Computed values

Ag₆SiCrO₈ (R3) by GGA-PBE -> formation energy -1.01 eV/atom
ordered NiGe₀.₂₅Si₀.₇₅ (R3), -2.25% biaxial strain in the (10-10) plane, other dimensions held by PET-OMat-S (machine-learned potential) -> energy relative to the unstrained cell 14.11 meV/atom, mean in-plane stress, positive in tension -9.025 GPa
cerium hexaboride (CeB₆) (Pm3̄m) by r²SCAN (remark: doubtful) -> density of states within about 0.2 eV of the Fermi level 0.730 states/eV per atom, spin polarisation near the Fermi level 76.82 %
CdZn3S4 (P3m1) by GGA-PBE -> shear modulus (Hill average) 22.83 GPa, Young's modulus (Hill average) 60.62 GPa, elastic constant C11 86.65 GPa, elastic constant C12 44.02 GPa, elastic constant C13 38.60 GPa
GeHfCSn (R3m) by PET-OMAD-S (machine-learned potential) (remark: doubtful: it includes the strain energy of another functional's geometry) -> formation energy 0.21 eV/atom
alumotantite (aluminum orthotantalate) by GGA-PBEsol -> volume 10.0 Å³/atom [lab value: volume = 10.06 Å³/atom (diffraction)]
10H-carborundum (P3m1) by HSE06@PBE -> calculated smallest direct gap 4.173 eV [lab value: SiC (3C, F-43m): smallest direct gap = 6.0 eV (298 K)]
ScZnAlO4 (R3m), -2% biaxial strain in the (0001) plane by GGA-PBEsol -> strain normal to the (0001) plane 1.704 %